formula; symmetry; system; method; remark; result; experimental value
β-HfNCl; -; point defect Li_i[0], under +1.6% of biaxial strain in the (0001) plane (on the ordered crystal's own axes), 24-atom cell, from the pure elements; optB86b-vdW; doubtful: it includes the strain energy of another functional's geometry; formation energy E_f -0.82 eV; -
intermetallic TaMo; -; slab cut parallel to the (010) plane, about 9 Å thick ({110} on the underlying cubic axes), with Nb for the outermost Ta; LDA; -; electron work function 4.31 eV; -
Bi4S3Te3; #2; point defect v_Bi[0] (site 1 of 2), 30-atom cell; PBE+D3(BJ); -; "total magnetization of the cell 1 μB; largest local spin magnetic moment μ_spin 0.269 μB"; -
Li2TaNbO6 (lithium tantalum niobium oxide); #146; point defect v_Nb[0], 40-atom cell; r²SCAN; -; "total magnetization of the cell 5 μB; largest local spin magnetic moment μ_spin 0.960 μB"; -
ZrTi3; P63/mmc; -; GGA-PBEsol; -; volume per atom 18.1 Å³ per atom; -
β-NaFeO2-type MgSiN2(010) surface; -; 6.5 Å film; GGA-PBE; -; IP 5.39 eV; -
gamma-TiCu; #129; -; EAM (force field); -; volume per atom 14.8 Å³ per atom; volume 14.22 Å³/atom (diffraction)
GaAl2As2P(010) surface; #8; 10.0 Å film; AM05; -; IP 5.24 eV; -